DFT results

PBEsol ΔSCF, scaled to measurement predicts that Sr3(BO3)P (P6_3/mmc) has an est. first 4f-to-5d transition energy of Ce(III) in absorption of 2.89 eV. r2SCAN+U ΔSCF, scaled to measurement gives Ba2ZnSi2O7 (C2/c) an est. first 4f-to-5d transition energy of Ce(III) in absorption of 3.83 eV. PBEsol ΔSCF, scaled to measurement predicts that X1-gadolinium orthosilicate has an est. first 4f-to-5d transition energy of Ce(III) in absorption of 3.42 eV. r2SCAN+U ΔSCF, scaled to measurement predicts that Gd3(BO3)2F3 (C2/c) has an est. first 4f-to-5d transition energy of Ce(III) in absorption of 4.21 eV.